Simulation summary

MgSn3S2Se2 (R-3m) by DFT-HSE06 (remark: doubtful: it includes the strain energy of another functional's geometry) => formation energy from the elements -0.61 eV per atom
Mg2Cd2ZnTe5 (R3m) by DFT-PBEsol => formation energy from the elements -0.55 eV per atom
Ga2In2TeS3Se2 (#1) by MACE-MPA-0 (machine-learned potential) => formation energy from the elements -0.52 eV per atom
K2MgBr2I2 (#139) by DFT (LDA) => formation energy from the elements -1.77 eV per atom
La2PtAu (#38) by revTPSS (remark: doubtful: it includes the strain energy of another functional's geometry) => formation energy from the elements -0.86 eV per atom
ZrW3S7Se (P3m1) by r2SCAN+rVV10 => formation energy from the elements -0.86 eV per atom
In2Ga2STe2Se (#6) by HSE06+D3(BJ) => formation energy from the elements -0.50 eV per atom
Ti2HgIBr3 (Cm) by DFT-PBEsol => formation energy from the elements -1.02 eV per atom
ScAgTe2 (R3m) by DFT-PBEsol => formation energy from the elements -0.76 eV per atom
SrTaNO2 (Ima2) by optB88-vdW (remark: doubtful: it includes the strain energy of another functional's geometry) => formation energy from the elements -2.86 eV per atom
AlSiO3 (#162) by LAK => formation energy from the elements -2.97 eV per atom
CuYSn (#186) by AM05 => formation energy from the elements -0.64 eV per atom
Rb2TiBrCl5 (#107) by DFT-r2SCAN => formation energy from the elements -2.07 eV per atom
ScIrZn2 (#139) by vdW-DF3-opt1 (remark: doubtful: it includes the strain energy of another functional's geometry) => formation energy from the elements -0.58 eV per atom
ordered Cd0.25Zn0.75O (#115) by MS1 => formation energy from the elements -1.31 eV per atom
Mo3Ni2 (#12) by AM05 (remark: doubtful: it includes the strain energy of another functional's geometry) => formation energy from the elements -0.02 eV per atom
InGa4P3As2 (#160) by MS2 (remark: doubtful: it includes the strain energy of another functional's geometry) => formation energy from the elements -0.34 eV per atom
HgPb2Br4 (#12) by DFT-HSE06 (remark: doubtful: it includes the strain energy of another functional's geometry) => formation energy from the elements -0.87 eV per atom
MoNiGa (#74) by SOGGA => formation energy from the elements -0.30 eV per atom
LaScS2 (R3m) by DFT-HSE06 (remark: doubtful: it includes the strain energy of another functional's geometry) => formation energy from the elements -2.14 eV per atom
GaAl3AsP2Sb (#38) by MACE-MPA-0 (machine-learned potential) => formation energy from the elements -0.39 eV per atom
KN3 (#166) by DFT (LDA) => formation energy from the elements -0.59 eV per atom; vs expt.: KN3 (I4/mcm): formation enthalpy -1.7 kJ/mol, or -0.004405 eV/atom (298 K, tabulated standard enthalpy of formation)
HfAu6Ga (#123) by DFT-r2SCAN => formation energy from the elements -0.16 eV per atom
SrMgNH (#160) by RPA@r2SCAN => formation energy from the elements -0.58 eV per atom